wurtzite InSb [P6_3mc, hexagonal], initial structure: wurtzite by PET-OMAD-S (machine-learned potential) → K0 45 GPa; vs measured: InSb (zincblende, F-43m): bulk modulus = 45.6 GPa (ultrasonic)
Ir3Ni [P-6m2, hexagonal] by DFT-PBEsol → K0 343 GPa
Nb3MoN4 [P-6m2] by DFT-PBEsol → K0 348 GPa
TiSi3C4 [P-4m2, tetragonal] by PET-OMat-S (machine-learned potential) → K0 189 GPa
TaAlN2 [P3m1, trigonal] by DFT-PBEsol → K0 214 GPa
ordered Nb0.5Ta0.5 [Pm-3m, cubic] by DFT-PBEsol → K0 195 GPa
AlBN2 [R3m], -1.5% biaxial strain in the (0001) plane by DFT-PBEsol → K0 281 GPa
hcp Mg [P63/mmc] by DFT-PBEsol → K0 38 GPa; vs measured: bulk modulus = 34 GPa (polycrystal, 298 K, approximate)
TiSiC2 [R3m, rhombohedral], [1-100] axis strained uniaxially by -1% by DFT-PBEsol → K0 193 GPa
B2 IrAl, under 2.5 GPa by DFT-PBEsol → K0 261 GPa
InGa2PAs2 [I-4m2, tetragonal] by DFT-PBEsol → K0 68 GPa
ilmenite-type MgGeO3 [R-3] by DFT-PBEsol → K0 178 GPa; vs measured: bulk modulus = 195 GPa (ilmenite)
TiTaNb2 [P4mm, tetragonal] by MACE-MPA-0 (machine-learned potential) → K0 135 GPa
Cu3Pt [Pm-3m, cubic] by PET-OMAD-S (machine-learned potential) → K0 185 GPa
ordered Mg0.5Cd0.5Ag [Fm-3m, cubic] by DFT-PBEsol → K0 87 GPa
MgCdTe2 [P-4m2] by DFT-PBEsol → K0 39 GPa